GGA-PBE run on Ti2VO6 (P4_2/mnm) finished: bulk modulus = 172 GPa
r2SCAN+rVV10 run on Ni2PdBr6 (C2/m) finished: energy of formation = -0.57 eV per atom
r²SCAN run on NaMnCl3 (R-3) finished: volume = 23.2 Å³ per atom [measured: volume 23.36 Å³/atom (diffraction)]
r2SCAN+rVV10 run on Rb2ThBr6 (P2_1/c) finished: net moment = 0.00 μB per atom
r²SCAN run on CuCl2 (P2_1/c) finished: largest atomic moment = 0.49 μB, magnetisation = 0.00 T, lead of parallel spins over the best other order = -58 meV per magnetic atom [measured: CuCl2 (monoclinic layered, C2/m): ordered moment 0.5 μB (for Cu, 2 K, neutron powder diffraction)]
r2SCAN+rVV10 run on HgBeCrF4 (P4/n) finished: density = 4.99 g/cm³, energy above competing phases = 84 meV/atom, cohesive energy = 4.32 eV/atom
r2SCAN+rVV10 run on RbCd4P3 (P4/mmm) finished: energy of formation = -0.26 eV per atom
PBE0 run on PbLuAgF6 (P-62c) finished: net moment = 0.00 μB per atom
HSEsol run on LiBaInSb2 (I-4m2) finished: calculated least direct gap = 0.46 eV, density = 5.75 g/cm³, energy above competing phases = -19 meV/atom
r2SCAN+rVV10 run on InS (I4/mcm) finished: net moment = 0.00 μB per atom
HSE run on Na2CdSe2 (Ibam) finished: calculated band gap = 2.21 eV
HSE run on Sr2(NO3)(OH)3 (P-62m) finished: net moment = 0.00 μB per atom
HSE run on Cs2PbLa2S5 (R3m) finished: calculated band gap = 2.26 eV
r²SCAN run on Y12Ni2Zn5 (Immm) finished: volume = 25.5 Å³ per atom
HSE run on SnICl (Pnma) finished: calculated least direct gap = 3.17 eV, calculated band gap with spin-orbit coupling = 2.95 eV
r²SCAN run on Ga2GeSe (P-4m2) finished: energy above competing phases = 17 meV/atom